| Formula | Symmetry | System | Theory | Remark | Result | expt. |
|---|---|---|---|---|---|---|
| ordered SnSe₁.₅Te₀.₅ | Pm, No. 6 | atomically thin sheet, 1 layer thick | rVV10 | - | electronic density of states near the Fermi level (within about 0.2 eV) 0.252 states/eV per atom | - |
| Ca₂Nb₂O₇ | C2/m, No. 12 | - | HSE06 | - | calculated electronic band gap 5.77 eV | Ca2Nb2O7 (phase not stated): band gap = 4.3 eV (powder) |
| HfZrPtTe₆ | P3m1, No. 156 | neutral Te vacancy (VTe) (site 3 of 6), 36-atom cell, μ_i = μ_i(pure element) | optB86b-vdW | doubtful: it includes the strain energy of another functional's geometry | E_f 3.42 eV | - |
| SnZnS₂ | P6₃mc, No. 186 | - | rVV10 | - | hole eff. mass (directional harmonic avg.) 0.544 m_0 | - |
| open-framework Si (Si24) | Cmcm | - | HSE06 | - | mean atomic volume 21.6 Å³ per atom | Si (Fd-3m): volume = 20.02 Å³/atom (298 K, diffraction) |
| InAl₄PSb₄ | I-4, No. 82 | (100)-oriented surface, 4.8 Å thin film | GGA-PBEsol | - | work function 4.79 eV | - |
| Y₁₀Sn₃Te₃ | P-62m, No. 189 | neutral Y vacancy (VY) (next to 3 Sn, 3 Te and 2 Y), 32-atom supercell | r²SCAN | - | mean outward displacement of first-shell atoms from the defect site -0.043 Å; maximum host-atom displacement Δr_max 0.227 Å | - |
| BSe | Fmm2, No. 42 | atomically thin sheet, 1 layer thick | PET-MAD-S 1.6+D3(BJ) (machine-learned potential) | - | energy of cleavage 0.33 J m-2 | - |
| CrIr₃ | Pm-3m, No. 221 | (311)-oriented surface, 3.4 Å thin film | r²SCAN | doubtful | average nearest-neighbor distance ⟨d_NN⟩ 2.528 Å; geometric slab thickness excluding atomic radii 2.238 Å; shortest interatomic contact 2.503 Å | - |
| Ti₈Co₂PdSb₄ | C2, No. 5 | - | vdW-DF3-opt2 | - | electronic density of states near the Fermi level (within about 0.4 eV) 0.968 states/eV per atom | - |
| TaPdTe5 | Cmcm | sheet, 1 layer | r2SCAN+D3(BJ) | - | electronic density of states near the Fermi level (within about 0.2 eV) 0.334 states/eV per atom | - |
| Hf2S3Te | C2/m | sheet, 4 layers | r2SCAN-L | - | valence band maximum below the vacuum level 5.09 eV | - |